Simulation summary

When the (110) surface of W2Co3Pt4 (space group C2/m) (10.3 Å film) is calculated with r2SCAN meta-GGA, the magnetic moment is 0.43 Bohr magnetons per atom.
We ran r2SCAN meta-GGA on a (110) slab of Ca₅ZnIn₄ (space group P4/mmm) (d_slab = 5.3 Å) (remark: doubtful: the cells may differ in a second way, such as a distortion that only some of them made, so their differences needn't come from the stated change) and found that its average DOS within approximately ±0.2 eV of the Fermi level is 0.585 states/eV per atom.
We ran DFT-LDA on Cu₂CdSiS₄ (space group I-42m) and found that its m_e* is 0.17 m₀.
When Cs2ZnCl5 (space group P4/mmm) is calculated with r2SCAN meta-GGA, the volume is 32.4 Å³ per atom.
When ZnLuAlSeTe₃ (space group P1) is calculated with GAM, the volume is 35.1 Å³ per atom.
When MoW₃S₄Se₄ (space group Pm) is calculated with rev-vdW-DF2, the threshold energy for strong absorption (10 per micrometer) is 1.883 eV, the reflectivity at 589 nm is 43.56 %, the 589 nm refractive index is 4.775, the k (589 nm) is 0.704, the 193 nm refractive index is 1.697 and the k (193 nm) is 2.335.
When Ti at the Nb position (TiNb) in Cs₅Nb₂S₄Cl₉ (space group Immm) (1 in every 4 substituted) is calculated with WC, the net spin magnetic moment per cell is 1 Bohr magnetons and the largest single-site spin moment (m_max) is 0.443 Bohr magnetons.
When a (100) slab of HgTl₄S₂ (space group P-1) (d_slab = 11.6 Å) is calculated with r2SCAN+SOC (remark: doubtful: it includes the strain energy of another functional's geometry), the surface formation energy is 0.19 J/m2.
When F at the S position (FS) (site 1 of 3) in Sr₂Hf₃S₈ (space group C2/m) (1 in every 16 substituted) is calculated with r2SCAN meta-GGA (remark: doubtful: the cells may differ in a second way, such as a distortion that only some of them made, so their differences needn't come from the stated change), the ⟨d⟩ from the doped site to its 4 NNs is 2.657 Å.
When TiNb2Co8Al (space group Fmm2) is calculated with r2SCAN meta-GGA, the calculated electronic band gap is 0.00 eV.
When Cu₃P₂O₈ (space group R3) is calculated with PBEsol+U (remark: not the ground state), the largest single-site spin moment (m_max) is 0.758 Bohr magnetons. Measurements on Cu3P2O8 (P-1) find an ordered moment of 0.68 μB (for Cu).
When TiNb₅CoNi₅ (space group Imm2) is calculated with GGA-PBEsol, the average DOS within approximately ±0.4 eV of the Fermi level is 1.009 states/eV per atom.